First-principles data

formula	symmetry	system	experiment	theory	remark	result
ScTaAg2Ga2	Pmc21	-	-	r2SCAN	-	density of states within about 0.4 eV of the Fermi level 0.366 states/eV per atom
Ba5In4S7Te4	Imm2	-	band gap 2.13 eV (optical absorption edge)	revPBE+D3(BJ)	-	computed smallest direct gap 1.341 eV
WMoS3Se	P3m1	-0.8% biaxial strain in the (0001) plane	-	PET-OMat-S+D3(BJ) (machine-learned potential)	-	volume 17.9 Å³/atom
AuCu6	R-3m	-1.5% uniaxial strain along [0001], other dimensions held	-	RPBE	-	density of states within about 0.2 eV of the Fermi level 0.300 states/eV per atom
L12 trinickel silicide	-	+3.6% isotropic strain within the (111) plane	-	PBE	doubtful	density of states within about 0.2 eV of the Fermi level 0.491 states/eV per atom
CsCl-type cesium auride	-	under 2 GPa pressure	CsAu (CsCl type, Pm-3m) at ambient pressure: density 7.065 g/cm³; CsAu (Pm-3m) at ambient pressure: a = 4.263 Å (X-ray diffraction)	r2SCAN	-	lattice constant a 4.129 Å; density 7.780 g/cm³; mean distance to the nearest neighbour 3.576 Å; shortest distance from Au to its first shell of neighbours 3.576 Å; longest distance from Au to its first shell of neighbours 3.576 Å; change in volume -10.26 %
MoNbSe4	P-6m2	-	-	PET-MAD-S 1.6 (machine-learned potential)	doubtful: it includes the strain energy of another functional's geometry	formation energy -0.84 eV/atom
CrMoC2	R-3m	-	-	LDA	-	magnetic moment 0.36 μB/atom
PbFCl-type yttrium oxychloride	-	-1.5% isotropic strain within the (001) plane	-	PBEsol	-	energy relative to the unstrained cell 3.246 meV/atom; mean in-plane stress, positive in tension -2.077 GPa
LiNbF3	P63/mmc	-	-	r2SCAN	-	density of states within about 0.2 eV of the Fermi level 1.287 states/eV per atom
CdI2-type magnesium iodide	-	-1.6% isotropic strain within the (0001) plane	-	rVV10	-	lowest optical phonon at the zone centre (negative if imaginary) 63.83 cm⁻¹
rock-salt zirconium carbide	-	under 5 GPa pressure	ZrC (Fm-3m) at ambient pressure: zone-centre TO phonon 13 THz (zone-centre optical mode, TO and LO not distinguished)	PBEsol	without LO-TO splitting	highest zone-center phonon 460 cm-1
2H-silicon carbide	-	-0.5% uniaxial strain parallel to [0001]	unstrained SiC (3-layer polytype, F-43m): highest zone-centre phonon 795 cm⁻¹ (Raman)	PBE	without LO-TO splitting	highest zone-center phonon 823 cm-1
TiSTe	-	2D sheet, in-plane uniaxial ε = +1.5%, ⊥ shortest lattice translation, other dimensions kept constant	-	rSCAN	-	computed band gap 0.00 eV
CuPt-ordered GaAlAs2	R3m	-	-	r2SCAN	-	electron effective mass 0.09 m_e
MnCo3	P-6m2	-	-	PBE	-	density 8.990 g/cm³; mean distance to the nearest neighbour 2.457 Å; lattice constant a 2.480 Å; lattice constant c 8.036 Å; mean distance from the Mn site to its 12 nearest neighbours 2.465 Å
ordered Cd1.5Mg0.5SnO4	Pm	-1% isotropic strain within the (100) plane	-	SevenNet-l3i5 (machine-learned potential)	-	volume 12.6 Å³/atom
palladium monosilicide	P63/mmc	-	PdSi (Pnma): volume 14.65 Å³/atom (diffraction)	LDA	-	volume 15.1 Å³/atom
SrPbCl4	R-3m	-	-	PBEsol	-	electron effective mass 0.76 m_e
Li2BiNbO6	R-3	fixed Li2TaNbO6 cell	-	PBEsol	-	electron effective mass 0.69 m_e
V2HfMoS8	Cmmm	-	-	PBEsol	-	density of states within about 0.4 eV of the Fermi level 0.684 states/eV per atom; spin polarisation near the Fermi level 8.48 %; largest spin moment on one atom 0.513 μB
Nb3CP2	P-3m1	-	-	MACE-MPA-0 (machine-learned potential)	-	formation energy -0.57 eV/atom
tin dioxide	P42/nmc	-	SnO2 (P42/mnm): volume 11.92 Å³/atom (diffraction)	r2SCAN	-	volume 11.4 Å³/atom
ZrTa6C7	R-3m	+0.75% isotropic strain within the (0001) plane	-	PBEsol	-	strain normal to the (0001) plane -0.525 %
chromium ditelluride	-	2D sheet, -0.8% uniaxial strain along the shortest lattice vector	-	PBE	-	magnetic moment 0.80 μB/atom
LaVO3	Pnma	-	a = 5.556, b = 7.849, c = 5.553 Å (diffraction, on the paper's own axes)	PBE	-	lattice constant a 5.593 Å; lattice constant b 7.883 Å; lattice constant c 5.547 Å; density 6.459 g/cm³; mean distance to the nearest neighbour 2.092 Å; shortest distance from O to its first shell of neighbours 2.013 Å
Fe7Pd	Cmmm	-1% uniaxial strain parallel to [100]	-	LDA	-	magnetic moment 2.14 μB/atom
ordered PbZr0.5Ti0.5O3	Pmm2	-0.75% isotropic strain within the (001) plane	-	PBE	doubtful	electron effective mass 1.05 m_e
RhNi2Ag	P3m1	-	-	AM05	-	formation energy 0.23 eV/atom
AlInO3	R-3c	+2% isotropic strain within the (0001) plane	-	PBE0@PBE	-	computed smallest direct gap 3.803 eV
Ge2N2O	Cmc21	+1.5% isotropic strain within the (001) plane	-	PW91	doubtful	hole mass (harmonic mean over directions) 1.619 m_e
Ba2FeReO6	I4/mmm	-	-	PBE+U	-	largest spin moment on one atom 3.730 μB